Relaxed structures from a DFT study of Cr on Hf's site in HfS2 (P-3m1)

They can include metastable forms and reference structures, such as a clean host or a free molecule. Learned potentials proposed many of the starting structures, and made any amorphous part.

A periodic cell (CrHf17S36, charge +2), relaxed in r2SCAN+rVV10 with forces of up to 0.18 eV/Å left:
54
Lattice="10.8913 0 0 5.4457 9.4321 0 0 0 11.7602" pbc="T T T"
Hf 5.458 3.138 0.092
Hf 10.892 6.278 0.078
Cr 10.869 0.049 0.408
S 9.053 5.217 1.44
S 12.735 5.213 1.443
S 5.455 5.255 1.445
S 7.124 8.461 1.441
S 10.888 1.943 1.475
S 3.62 2.083 1.465
S 7.29 2.085 1.46
S 10.9 8.398 1.455
S 14.654 8.431 1.453
S 1.806 1.05 4.398
S 9.089 1.05 4.397
S 5.447 1.06 4.406
S 3.635 4.191 4.412
S 7.257 4.191 4.407
S 10.893 4.174 4.381
S 12.727 7.349 4.379
S 5.446 7.353 4.399
S 9.057 7.351 4.377
Hf 3.635 0.007 5.837
Hf 7.256 0.008 5.839
Hf 5.448 3.148 5.846
Hf 12.708 3.149 5.846
Hf 9.073 3.151 5.84
Hf 3.629 6.287 5.84
Hf 7.265 6.284 5.838
Hf 10.892 6.292 5.789
Hf 10.891 0.005 5.871
S 3.623 2.093 7.282
S 7.271 2.093 7.282
S 10.889 2.109 7.281
S 5.446 5.256 7.28
S 9.094 5.254 7.256
S 12.688 5.255 7.258
S 7.27 8.382 7.274
S 10.892 8.369 7.253
S 14.514 8.386 7.275
S 5.455 1.057 10.335
S 3.659 4.16 10.324
S 7.247 4.169 10.322
S 10.902 4.167 10.368
S 9.084 7.343 10.368
S 12.719 7.342 10.371
S 1.651 0.946 10.502
S 9.27 0.938 10.51
S 5.446 7.512 10.477
Hf 3.645 0.028 11.746
Hf 1.864 3.144 11.725
Hf 9.046 3.147 11.718
Hf 3.657 6.272 11.726
Hf 7.238 6.292 11.712
Hf 7.257 0.019 11.759

A periodic cell (CrHf17S36, charge +2, atomic moments summing to 1.9 μB), relaxed in r2SCAN+rVV10 with forces of up to 0.27 eV/Å left:
54
Lattice="10.8913 0 0 5.4457 9.4321 0 0 0 11.7602" pbc="T T T"
Hf 3.607 0.002 0.016
Hf 7.305 0.007 0.007
Hf 1.82 3.116 0.007
Hf 5.448 3.137 0.009
Hf 3.675 6.335 0.017
Hf 7.238 6.324 0.017
Hf 10.895 6.294 0.048
Cr 10.912 0.057 0.123
S 10.878 2.014 1.43
S 9.067 5.228 1.448
S 12.721 5.221 1.448
S 7.207 8.421 1.429
S 14.587 8.424 1.435
S 3.642 2.09 1.462
S 7.264 2.09 1.457
S 5.452 5.222 1.455
S 10.9 8.403 1.456
S 1.809 1.047 4.418
S 5.446 1.048 4.426
S 9.082 1.045 4.415
S 3.628 4.191 4.422
S 7.261 4.191 4.424
S 10.894 4.185 4.408
S 5.442 7.339 4.422
S 9.073 7.336 4.406
S 12.714 7.337 4.405
Hf 10.891 6.288 5.836
Hf 0 -0.001 5.868
Hf 5.443 3.149 5.861
Hf 9.078 3.145 5.855
Hf 12.706 3.146 5.858
Hf 7.26 6.291 5.855
Hf 14.52 6.287 5.858
Hf 9.072 9.428 5.853
Hf 12.707 9.429 5.855
S 3.625 2.09 7.294
S 7.263 2.094 7.291
S 10.891 2.1 7.296
S 5.447 5.25 7.297
S 9.082 5.247 7.283
S 12.696 5.246 7.287
S 7.261 8.383 7.298
S 10.889 8.378 7.283
S 14.52 8.383 7.296
S 5.454 1.032 10.338
S 3.624 4.187 10.343
S 7.265 4.194 10.333
S 10.905 4.189 10.348
S 9.083 7.332 10.349
S 1.735 0.99 10.404
S 9.177 1.005 10.403
S 12.718 7.33 10.351
S 5.458 7.426 10.402
Hf 9.073 3.13 11.752

A periodic cell (CrHf17S36, atomic moments summing to 2 μB), relaxed in r2SCAN+rVV10 with forces of up to 0.11 eV/Å left:
54
Lattice="10.8913 0 0 5.4457 9.4321 0 0 0 11.7602" pbc="T T T"
Cr 0.008 0.005 0.011
Hf 7.311 0.004 0.007
Hf 3.66 6.328 0.013
Hf 7.25 6.326 0.004
Hf 10.894 6.289 0.041
S 10.889 2.01 1.376
S 3.638 2.099 1.419
S 7.258 2.108 1.429
S 5.452 5.229 1.431
S 9.071 5.231 1.435
S 12.717 5.233 1.435
S 7.193 8.422 1.391
S 10.895 8.395 1.436
S 14.59 8.428 1.401
S 1.812 1.046 4.441
S 9.08 1.046 4.444
S 10.893 4.186 4.44
S 5.447 7.339 4.444
S 9.072 7.338 4.441
S 12.715 7.339 4.44
S 5.448 1.051 4.451
S 3.634 4.191 4.452
S 7.26 4.19 4.452
Hf 0 -0.001 5.881
Hf 3.629 0 5.878
Hf 7.265 0.001 5.88
Hf 1.814 3.141 5.88
Hf 5.449 3.143 5.891
Hf 9.077 3.14 5.88
Hf 3.635 6.29 5.88
Hf 7.26 6.29 5.881
Hf 10.891 6.289 5.869
S 3.626 2.092 7.319
S 7.265 2.092 7.32
S 10.893 2.093 7.316
S 5.445 5.245 7.322
S 9.08 5.242 7.308
S 12.706 5.24 7.307
S 7.26 8.386 7.314
S 10.891 8.382 7.308
S 14.525 8.385 7.317
S 5.453 1.036 10.326
S 3.632 4.203 10.327
S 7.273 4.2 10.32
S 10.892 4.205 10.327
S 9.091 7.325 10.331
S 12.705 7.335 10.343
S 1.754 1.006 10.368
S 9.153 1.009 10.368
S 5.455 7.422 10.379
Hf 1.799 3.114 11.744
Hf 5.454 3.142 11.725
Hf 9.092 3.11 11.747
Hf 9.041 9.428 11.753

A periodic cell (CrHf17S36, charge -2), relaxed in r2SCAN+rVV10:
54
Lattice="10.8913 0 0 5.4457 9.4321 0 0 0 11.7602" pbc="T T T"
Cr 0.005 0.002 0
Hf 7.36 0 0.017
Hf 9.11 3.097 0.003
Hf 3.679 6.365 0.018
Hf 10.914 6.302 0.066
S 10.881 2.002 1.388
S 3.623 2.085 1.418
S 7.255 2.106 1.424
S 5.457 5.232 1.421
S 9.08 5.242 1.427
S 12.72 5.225 1.426
S 7.175 8.413 1.388
S 10.89 8.405 1.427
S 14.594 8.422 1.418
S 1.817 1.046 4.443
S 9.077 1.048 4.447
S 10.895 4.19 4.441
S 9.077 7.339 4.441
S 12.714 7.34 4.442
S 5.451 1.052 4.45
S 3.636 4.195 4.452
S 7.26 4.191 4.453
S 5.449 7.337 4.45
Hf 0 0 5.88
Hf 3.629 0.003 5.881
Hf 1.815 3.139 5.878
Hf 5.445 3.143 5.891
Hf 9.077 3.139 5.878
Hf 3.633 6.293 5.883
Hf 7.261 6.292 5.883
Hf 10.895 6.29 5.869
Hf 12.711 9.431 5.878
S 3.627 2.094 7.319
S 7.261 2.093 7.32
S 10.89 2.096 7.31
S 5.444 5.242 7.321
S 9.079 5.24 7.306
S 12.704 5.238 7.308
S 7.262 8.384 7.311
S 10.89 8.382 7.31
S 14.522 8.385 7.318
S 1.755 1.011 10.343
S 5.457 1.027 10.335
S 3.622 4.21 10.334
S 7.263 4.192 10.335
S 10.892 4.204 10.337
S 9.09 7.327 10.331
S 12.718 7.344 10.341
S 9.172 1.021 10.372
S 5.466 7.431 10.373
Hf 1.776 3.067 11.74
Hf 5.43 3.13 11.695
Hf 8.989 9.427 11.743
Hf 7.242 6.338 11.755

A periodic cell (CrHf17S36, charge -2, atomic moments summing to 3.3 μB), relaxed in r2SCAN+rVV10:
54
Lattice="10.8913 0 0 5.4457 9.4321 0 0 0 11.7602" pbc="T T T"
Cr 0.003 0 0
Hf 3.583 0 -0.001
Hf 7.316 0.003 0
Hf 9.102 3.107 0.001
Hf 3.66 6.332 0.001
Hf 10.906 6.294 0.049
S 10.894 2.026 1.391
S 3.641 2.101 1.421
S 7.257 2.099 1.424
S 5.447 5.227 1.42
S 9.077 5.238 1.431
S 12.72 5.231 1.435
S 7.203 8.419 1.391
S 10.892 8.397 1.433
S 14.586 8.421 1.397
S 1.816 1.054 4.439
S 5.447 1.057 4.442
S 9.078 1.052 4.438
S 3.634 4.201 4.446
S 7.261 4.202 4.449
S 10.894 4.199 4.442
S 5.445 7.349 4.439
S 9.075 7.35 4.436
S 12.711 7.351 4.435
Hf 0.001 0 5.88
Hf 3.63 0.002 5.881
Hf 7.265 0.001 5.88
Hf 1.818 3.138 5.881
Hf 5.447 3.14 5.888
Hf 9.079 3.135 5.881
Hf 3.633 6.293 5.879
Hf 7.259 6.296 5.88
Hf 10.894 6.293 5.872
S 3.631 2.083 7.327
S 7.263 2.083 7.327
S 10.895 2.084 7.321
S 5.446 5.232 7.321
S 9.078 5.23 7.311
S 12.707 5.231 7.314
S 7.263 8.38 7.321
S 10.894 8.377 7.317
S 14.523 8.377 7.32
S 5.452 1.034 10.324
S 3.63 4.201 10.329
S 7.27 4.197 10.326
S 10.895 4.204 10.338
S 9.091 7.333 10.34
S 12.705 7.336 10.337
S 1.757 1.013 10.364
S 9.141 1.014 10.367
S 5.449 7.407 10.369
Hf 5.447 3.135 11.71
Hf 1.792 3.102 11.758
Hf 7.243 6.325 11.759

A periodic cell (CrHf17S36, charge -1, atomic moments summing to 2.7 μB), relaxed in r2SCAN+rVV10 with forces of up to 0.11 eV/Å left:
54
Lattice="10.8913 0 0 5.4457 9.4321 0 0 0 11.7602" pbc="T T T"
Cr 0.004 0.001 0
Hf 7.319 0.003 0.001
Hf 9.103 3.106 -0.001
Hf 3.663 6.332 0.001
Hf 7.243 6.328 0
Hf 10.898 6.293 0.048
S 10.894 2.026 1.395
S 3.64 2.1 1.422
S 7.259 2.102 1.425
S 5.452 5.23 1.425
S 9.074 5.236 1.436
S 12.718 5.233 1.434
S 7.202 8.418 1.396
S 10.894 8.399 1.435
S 14.588 8.42 1.4
S 5.448 1.056 4.445
S 3.639 4.188 4.447
S 7.257 4.188 4.444
S 10.892 4.19 4.446
S 9.075 7.337 4.445
S 12.71 7.338 4.446
S 1.821 1.05 4.454
S 9.072 1.052 4.452
S 5.449 7.332 4.453
Hf 3.64 0 5.88
Hf 7.256 0.002 5.88
Hf 10.89 0 5.88
Hf 1.819 3.148 5.881
Hf 5.449 3.143 5.885
Hf 9.072 3.149 5.881
Hf 3.631 6.283 5.88
Hf 7.265 6.279 5.879
Hf 10.892 6.289 5.875
S 3.632 2.095 7.316
S 7.263 2.095 7.318
S 10.891 2.101 7.307
S 5.447 5.239 7.317
S 9.083 5.242 7.315
S 12.703 5.243 7.313
S 7.266 8.38 7.304
S 10.894 8.378 7.315
S 14.516 8.381 7.308
S 5.452 1.035 10.325
S 3.628 4.201 10.325
S 7.273 4.198 10.324
S 10.894 4.204 10.335
S 9.087 7.331 10.334
S 12.706 7.334 10.337
S 1.757 1.014 10.361
S 9.144 1.015 10.363
S 5.452 7.408 10.365
Hf 5.448 3.141 11.712
Hf 1.791 3.103 11.758
Hf 9.028 9.43 11.759

A periodic cell (CrHf17S36, charge +1, atomic moments summing to 1.3 μB), relaxed in r2SCAN+rVV10 with forces of up to 0.11 eV/Å left:
54
Lattice="10.8913 0 0 5.4457 9.4321 0 0 0 11.7602" pbc="T T T"
Cr 0.007 0.007 0.007
Hf 7.301 0.003 0.001
Hf 3.657 6.331 0.009
Hf 7.255 6.315 0.007
Hf 10.893 6.289 0.043
S 10.884 1.999 1.379
S 3.645 2.1 1.42
S 7.262 2.102 1.429
S 5.451 5.227 1.426
S 9.068 5.232 1.445
S 12.722 5.229 1.437
S 7.184 8.427 1.382
S 10.895 8.402 1.441
S 14.597 8.433 1.397
S 1.811 1.046 4.441
S 9.079 1.045 4.443
S 10.894 4.185 4.439
S 5.443 7.34 4.442
S 9.074 7.338 4.443
S 12.716 7.338 4.438
S 5.451 1.051 4.452
S 3.631 4.193 4.45
S 7.262 4.188 4.454
Hf 0.001 -0.001 5.881
Hf 3.628 0.004 5.878
Hf 1.816 3.141 5.88
Hf 5.442 3.146 5.891
Hf 9.083 3.14 5.881
Hf 3.634 6.29 5.881
Hf 7.254 6.291 5.88
Hf 10.897 6.287 5.869
Hf 12.711 9.428 5.882
S 3.625 2.094 7.322
S 7.264 2.093 7.318
S 10.896 2.092 7.319
S 5.445 5.246 7.324
S 9.078 5.244 7.306
S 12.709 5.239 7.31
S 7.262 8.386 7.318
S 10.888 8.381 7.308
S 14.527 8.384 7.319
S 5.452 1.03 10.318
S 3.623 4.201 10.324
S 7.277 4.201 10.312
S 10.896 4.208 10.33
S 9.089 7.33 10.331
S 12.699 7.333 10.339
S 1.745 0.999 10.367
S 9.162 1.008 10.377
S 5.459 7.433 10.381
Hf 1.799 3.108 11.748
Hf 5.455 3.143 11.72
Hf 9.09 3.122 11.745
Hf 9.049 9.429 11.757

A periodic cell (CrHf35S72, atomic moments summing to 2 μB), relaxed in r2SCAN+rVV10:
108
Lattice="10.8913 -6.2881 -5.8801 0 12.5762 -5.8801 10.8913 6.2881 5.8801" pbc="T T T"
S 10.893 -2.103 -7.318
S 9.083 1.042 -7.315
S 12.705 1.041 -7.315
S 7.266 4.194 -7.314
S 10.894 4.191 -7.316
S 14.523 4.194 -7.313
S 5.442 7.343 -7.311
S 9.077 7.339 -7.315
S 12.71 7.339 -7.314
S 16.345 7.344 -7.31
S 3.626 10.484 -7.316
S 7.255 10.483 -7.312
S 10.893 10.48 -7.314
S 14.533 10.481 -7.311
S 18.164 10.485 -7.315
Hf 9.115 -3.207 -5.883
Hf 7.28 -0.021 -5.882
Hf 10.893 -0.023 -5.873
Hf 5.449 3.146 -5.881
Hf 9.081 3.136 -5.883
Hf 12.707 3.135 -5.884
Hf 3.618 6.313 -5.879
Hf 7.258 6.295 -5.882
Hf 10.894 6.289 -5.885
Hf 14.53 6.295 -5.881
Hf 5.428 9.445 -5.871
Hf 9.07 9.437 -5.882
Hf 12.716 9.437 -5.881
Hf 16.362 9.446 -5.87
Hf 1.781 9.498 -5.88
S 10.895 -4.268 -4.477
S 9.085 -1.065 -4.45
S 12.704 -1.064 -4.451
S 7.266 2.093 -4.454
S 14.523 2.092 -4.455
S 5.445 5.245 -4.453
S 9.078 5.239 -4.454
S 12.71 5.238 -4.455
S 16.343 5.245 -4.453
S 10.893 8.386 -4.454
S 5.432 11.534 -4.451
S 9.075 11.532 -4.454
S 12.713 11.531 -4.453
S 1.753 11.568 -4.475
S 20.037 11.568 -4.474
S 10.894 2.094 -4.449
S 3.621 8.399 -4.449
S 7.262 8.386 -4.448
S 14.527 8.387 -4.448
S 18.168 8.398 -4.447
S 16.358 11.535 -4.449
S 1.753 1.012 -1.408
S 5.431 1.044 -1.433
S 9.075 1.048 -1.429
S 12.714 1.048 -1.429
S 16.358 1.043 -1.431
S 20.035 1.012 -1.408
S 3.621 4.182 -1.435
S 7.261 4.191 -1.433
S 10.895 4.193 -1.428
S 14.527 4.192 -1.433
S 18.167 4.181 -1.433
S 5.445 7.334 -1.429
S 9.078 7.34 -1.427
S 12.71 7.34 -1.427
S 16.344 7.334 -1.429
S 7.266 10.487 -1.427
S 10.895 10.486 -1.433
S 14.523 10.487 -1.428
S 9.084 13.644 -1.43
S 12.704 13.644 -1.431
S 10.894 16.846 -1.406
Cr 0.005 0.003 0
Hf 3.56 0.002 -0.002
Hf 7.237 0.002 -0.001
Hf 10.894 0.002 -0.001
Hf 14.552 0.001 0
Hf 18.231 0.001 0
Hf 1.783 3.083 -0.004
Hf 5.427 3.132 -0.011
Hf 9.072 3.142 0
Hf 12.717 3.142 0
Hf 16.36 3.133 -0.01
Hf 3.618 6.266 -0.003
Hf 7.258 6.283 0
Hf 10.894 6.29 0.003
Hf 14.531 6.284 0
Hf 5.449 9.434 -0.001
Hf 9.082 9.444 0.001
Hf 12.707 9.443 0.001
Hf 7.279 12.602 0.001
Hf 10.894 12.602 -0.008
Hf 9.117 15.787 0.002
S 3.626 2.094 1.434
S 7.256 2.098 1.429
S 10.895 2.1 1.432
S 14.532 2.096 1.431
S 18.163 2.094 1.434
S 5.443 5.235 1.429
S 9.078 5.24 1.433
S 12.711 5.24 1.433
S 16.346 5.236 1.429
S 7.266 8.385 1.431
S 10.894 8.387 1.434
S 14.523 8.385 1.431
S 9.082 11.538 1.433
S 12.705 11.537 1.433
S 10.895 14.683 1.436

A periodic cell (CrHf35S72, charge -1, atomic moments summing to 2.7 μB), relaxed in r2SCAN+rVV10:
108
Lattice="10.8913 -6.2881 -5.8801 0 12.5762 -5.8801 10.8913 6.2881 5.8801" pbc="T T T"
S 10.893 -2.102 -7.316
S 9.081 1.041 -7.31
S 12.704 1.042 -7.311
S 7.262 4.193 -7.314
S 10.893 4.19 -7.311
S 14.523 4.193 -7.314
S 5.443 7.344 -7.31
S 9.075 7.338 -7.311
S 12.711 7.338 -7.311
S 16.343 7.344 -7.31
S 3.626 10.484 -7.316
S 7.254 10.48 -7.31
S 10.893 10.48 -7.314
S 14.532 10.481 -7.31
S 18.159 10.484 -7.316
Hf 9.117 -3.211 -5.88
Hf 7.275 -0.023 -5.88
Hf 10.893 -0.024 -5.869
Hf 5.447 3.144 -5.88
Hf 9.077 3.137 -5.881
Hf 12.709 3.137 -5.88
Hf 3.619 6.312 -5.88
Hf 7.255 6.292 -5.881
Hf 10.893 6.289 -5.883
Hf 14.53 6.292 -5.88
Hf 5.426 9.445 -5.869
Hf 9.071 9.437 -5.88
Hf 12.714 9.437 -5.88
Hf 16.36 9.445 -5.869
Hf 1.777 9.501 -5.88
S 10.893 -4.268 -4.47
S 12.705 -1.066 -4.45
S 7.262 2.091 -4.451
S 14.523 2.092 -4.451
S 5.443 5.243 -4.451
S 9.076 5.24 -4.451
S 12.709 5.24 -4.451
S 16.343 5.243 -4.451
S 10.893 8.386 -4.451
S 9.073 11.531 -4.451
S 12.713 11.531 -4.451
S 1.75 11.568 -4.47
S 20.037 11.568 -4.471
S 9.081 -1.065 -4.45
S 10.893 2.094 -4.449
S 3.618 8.396 -4.45
S 7.26 8.386 -4.449
S 14.526 8.386 -4.448
S 18.168 8.397 -4.449
S 5.429 11.535 -4.45
S 16.356 11.535 -4.449
S 1.75 1.01 -1.41
S 5.43 1.042 -1.431
S 9.073 1.046 -1.429
S 12.713 1.046 -1.429
S 16.356 1.042 -1.431
S 20.036 1.01 -1.409
S 3.618 4.181 -1.431
S 7.259 4.191 -1.432
S 10.893 4.191 -1.43
S 14.526 4.191 -1.432
S 18.168 4.18 -1.431
S 5.443 7.334 -1.429
S 9.076 7.337 -1.429
S 12.709 7.337 -1.429
S 16.343 7.334 -1.429
S 7.262 10.486 -1.429
S 10.893 10.484 -1.432
S 14.523 10.486 -1.429
S 9.081 13.643 -1.43
S 12.705 13.643 -1.431
S 10.893 16.846 -1.41
Cr 0.003 0.001 0
Hf 3.553 0.001 0
Hf 7.235 0 0
Hf 10.893 0 0
Hf 14.55 0.001 0
Hf 18.233 0.001 0
Hf 1.777 3.076 0
Hf 5.426 3.132 -0.011
Hf 9.071 3.14 0
Hf 12.714 3.14 0
Hf 16.359 3.132 -0.011
Hf 3.618 6.266 0
Hf 7.255 6.285 0
Hf 10.893 6.288 0.003
Hf 14.53 6.285 0
Hf 5.447 9.433 0
Hf 9.077 9.44 0
Hf 12.708 9.44 0
Hf 7.276 12.6 0
Hf 10.893 12.601 -0.011
Hf 9.117 15.789 0
S 3.627 2.094 1.436
S 7.254 2.096 1.43
S 10.893 2.097 1.433
S 14.531 2.097 1.43
S 18.159 2.094 1.436
S 5.443 5.233 1.43
S 9.075 5.239 1.431
S 12.71 5.239 1.431
S 16.342 5.233 1.43
S 7.262 8.384 1.433
S 10.893 8.387 1.431
S 14.523 8.384 1.433
S 9.082 11.536 1.43
S 12.704 11.536 1.43
S 10.893 14.679 1.436

A periodic cell (CrHf17S36, net moment 2 μB), relaxed in HSE06:
54
Lattice="10.8913 0 0 5.4457 9.4321 0 0 0 11.7602" pbc="T T T"
Cr 0.006 0.002 0.004
Hf 7.305 0.006 0.006
Hf 3.659 6.323 0.006
Hf 7.251 6.319 0
Hf 10.892 6.289 0.039
S 10.89 2.017 1.376
S 3.639 2.098 1.417
S 7.258 2.107 1.431
S 5.454 5.231 1.429
S 9.069 5.235 1.438
S 12.719 5.232 1.432
S 7.2 8.418 1.385
S 10.893 8.398 1.434
S 14.592 8.427 1.389
S 1.813 1.045 4.444
S 9.081 1.045 4.443
S 10.893 4.185 4.442
S 5.447 7.339 4.442
S 9.07 7.338 4.443
S 12.715 7.339 4.44
S 5.447 1.051 4.455
S 3.634 4.19 4.456
S 7.26 4.19 4.454
Hf 0 -0.001 5.88
Hf 3.628 0 5.88
Hf 7.267 0 5.878
Hf 1.814 3.139 5.88
Hf 5.449 3.144 5.892
Hf 9.078 3.139 5.878
Hf 3.636 6.292 5.879
Hf 7.258 6.29 5.881
Hf 10.892 6.289 5.867
S 3.628 2.093 7.319
S 7.267 2.091 7.318
S 10.892 2.092 7.316
S 5.445 5.245 7.32
S 9.079 5.241 7.303
S 12.707 5.242 7.303
S 7.258 8.385 7.315
S 10.893 8.382 7.304
S 14.525 8.386 7.316
S 5.452 1.035 10.327
S 3.629 4.2 10.33
S 7.276 4.198 10.322
S 10.891 4.204 10.33
S 9.091 7.325 10.331
S 12.706 7.337 10.343
S 1.751 1.006 10.375
S 9.146 1.016 10.376
S 5.455 7.413 10.381
Hf 5.456 3.143 11.725
Hf 1.797 3.114 11.753
Hf 9.093 3.117 11.758
Hf 9.043 9.428 11.754

A periodic cell (CrHf17S36, charge -1, net moment 3 μB), relaxed in HSE06:
54
Lattice="10.8913 0 0 5.4457 9.4321 0 0 0 11.7602" pbc="T T T"
Cr 0.004 0.001 0
Hf 7.321 0.004 0
Hf 1.789 3.099 -0.001
Hf 9.105 3.103 0
Hf 3.665 6.334 0
Hf 7.24 6.331 0
Hf 10.899 6.292 0.048
Hf 9.025 9.43 0
S 10.894 2.022 1.391
S 3.642 2.101 1.42
S 7.255 2.104 1.422
S 5.451 5.228 1.423
S 9.07 5.234 1.428
S 12.724 5.231 1.427
S 7.199 8.421 1.392
S 10.895 8.402 1.427
S 14.591 8.422 1.394
S 5.448 1.054 4.449
S 7.258 4.189 4.449
S 10.892 4.19 4.449
S 9.076 7.337 4.448
S 12.71 7.338 4.449
S 1.821 1.049 4.456
S 9.074 1.051 4.454
S 3.637 4.189 4.451
S 5.449 7.333 4.454
Hf 0 0 5.88
Hf 3.637 0 5.88
Hf 7.259 0.002 5.88
Hf 1.818 3.147 5.881
Hf 5.449 3.144 5.885
Hf 9.074 3.147 5.88
Hf 3.631 6.285 5.88
Hf 7.264 6.282 5.879
Hf 10.892 6.288 5.875
S 3.632 2.095 7.312
S 7.263 2.095 7.314
S 10.891 2.1 7.306
S 5.447 5.24 7.312
S 9.082 5.242 7.31
S 12.704 5.243 7.309
S 7.266 8.381 7.304
S 10.894 8.379 7.31
S 14.519 8.382 7.305
S 5.45 1.031 10.332
S 3.621 4.202 10.333
S 7.276 4.2 10.332
S 10.894 4.206 10.337
S 9.09 7.33 10.338
S 12.704 7.332 10.34
S 1.754 1.011 10.366
S 9.146 1.013 10.368
S 5.452 7.412 10.368
Hf 5.447 3.142 11.712

A periodic cell (CrHf17S36, charge +2), relaxed in HSE06 with forces of up to 0.21 eV/Å left:
54
Lattice="10.8913 0 0 5.4457 9.4321 0 0 0 11.7602" pbc="T T T"
Hf 7.261 0.022 0
Hf 5.457 3.147 0.092
Hf 10.892 6.282 0.06
Cr 10.883 0.039 0.34
S 9.057 5.221 1.436
S 12.729 5.219 1.444
S 14.654 8.446 1.424
S 7.132 8.461 1.41
S 10.894 1.914 1.453
S 3.62 2.089 1.47
S 7.289 2.091 1.468
S 5.456 5.271 1.458
S 10.898 8.401 1.452
S 1.802 1.044 4.404
S 9.093 1.041 4.403
S 5.447 1.053 4.412
S 3.635 4.191 4.418
S 7.256 4.191 4.415
S 10.894 4.175 4.386
S 9.06 7.349 4.38
S 12.725 7.347 4.382
S 5.445 7.35 4.402
Hf 3.632 0.003 5.842
Hf 7.257 0.003 5.841
Hf 9.075 3.147 5.845
Hf 7.263 6.291 5.842
Hf 10.89 6.294 5.798
Hf 14.521 6.29 5.844
Hf 0.001 0.001 5.878
Hf 1.816 3.145 5.85
Hf 5.446 3.144 5.859
S 3.621 2.087 7.29
S 7.271 2.09 7.288
S 10.89 2.105 7.291
S 5.447 5.254 7.287
S 9.09 5.254 7.262
S 12.689 5.255 7.263
S 7.269 8.385 7.289
S 10.892 8.373 7.265
S 14.515 8.386 7.288
S 5.455 1.068 10.337
S 3.659 4.163 10.329
S 7.245 4.168 10.326
S 10.898 4.166 10.361
S 9.08 7.344 10.354
S 12.718 7.343 10.362
S 9.259 0.937 10.494
S 1.658 0.951 10.489
S 5.442 7.51 10.462
Hf 3.643 0.027 11.748
Hf 1.86 3.141 11.73
Hf 9.049 3.137 11.723
Hf 3.66 6.283 11.736
Hf 7.238 6.297 11.72

A periodic cell (CrHf17S36, charge -2), relaxed in HSE06:
54
Lattice="10.8913 0 0 5.4457 9.4321 0 0 0 11.7602" pbc="T T T"
Cr 0.002 0.003 0.001
Hf 7.371 0 0.017
Hf 9.126 3.071 -0.001
Hf 3.69 6.378 0.009
Hf 7.228 6.362 0.001
Hf 10.91 6.303 0.075
S 10.903 2.038 1.411
S 3.632 2.097 1.419
S 7.258 2.107 1.423
S 5.452 5.225 1.421
S 9.073 5.232 1.421
S 12.725 5.223 1.416
S 7.203 8.406 1.416
S 10.887 8.41 1.425
S 14.574 8.409 1.428
S 9.075 1.047 4.45
S 12.711 7.339 4.444
S 1.817 1.047 4.451
S 5.45 1.05 4.452
S 3.634 4.194 4.454
S 7.258 4.189 4.455
S 10.894 4.19 4.451
S 5.445 7.337 4.452
S 9.075 7.34 4.452
Hf 3.632 0.005 5.881
Hf 10.891 0.001 5.879
Hf 1.819 3.141 5.88
Hf 5.444 3.141 5.889
Hf 9.077 3.14 5.88
Hf 7.26 6.289 5.88
Hf 10.897 6.292 5.871
Hf 14.522 6.292 5.88
Hf 12.709 9.429 5.879
S 3.63 2.095 7.317
S 7.262 2.091 7.311
S 10.894 2.096 7.308
S 5.444 5.241 7.311
S 9.082 5.242 7.304
S 12.706 5.239 7.307
S 7.263 8.386 7.306
S 10.892 8.384 7.308
S 14.523 8.385 7.309
S 1.771 1.022 10.334
S 5.457 1.018 10.343
S 9.128 1.017 10.348
S 3.622 4.213 10.336
S 7.274 4.199 10.342
S 10.891 4.211 10.335
S 9.092 7.329 10.333
S 12.708 7.336 10.339
S 5.463 7.401 10.348
Hf 1.767 3.059 11.74
Hf 5.433 3.13 11.685
Hf 8.971 9.428 11.752

A periodic cell (CrHf17S36, charge +2, net moment 2 μB), relaxed in HSE06 with forces of up to 0.12 eV/Å left:
54
Lattice="10.8913 0 0 5.4457 9.4321 0 0 0 11.7602" pbc="T T T"
Hf 7.312 0.002 0.016
Cr 10.895 0.01 0.042
Hf 9.099 3.127 0.012
Hf 12.689 3.116 0.015
Hf 3.665 6.332 0.025
Hf 7.253 6.315 0.009
Hf 10.901 6.29 0.041
S 10.882 2.01 1.407
S 3.638 2.086 1.442
S 7.209 8.41 1.405
S 10.889 8.4 1.449
S 14.58 8.422 1.433
S 7.256 2.101 1.451
S 5.458 5.224 1.451
S 9.069 5.236 1.455
S 12.717 5.23 1.458
S 1.814 1.047 4.429
S 9.078 1.047 4.427
S 5.446 1.053 4.425
S 3.634 4.188 4.433
S 7.258 4.187 4.43
S 10.892 4.182 4.421
S 5.444 7.34 4.428
S 9.072 7.343 4.417
S 12.713 7.343 4.419
Hf 10.89 6.29 5.847
Hf 0.001 0.002 5.871
Hf 3.632 0.004 5.863
Hf 7.257 0.005 5.863
Hf 1.818 3.142 5.868
Hf 5.446 3.143 5.874
Hf 9.073 3.143 5.866
Hf 3.631 6.29 5.866
Hf 7.259 6.289 5.86
S 3.63 2.095 7.31
S 7.261 2.097 7.309
S 10.89 2.1 7.306
S 5.448 5.245 7.305
S 9.079 5.246 7.292
S 12.7 5.246 7.294
S 7.266 8.385 7.302
S 10.889 8.383 7.293
S 14.517 8.389 7.302
S 5.459 1.027 10.331
S 3.615 4.202 10.345
S 7.282 4.191 10.331
S 10.899 4.207 10.332
S 9.097 7.317 10.331
S 12.716 7.331 10.344
S 1.742 1.006 10.387
S 9.158 1.017 10.39
S 5.455 7.411 10.389
Hf 5.452 3.143 11.747
Hf 9.045 9.426 11.758
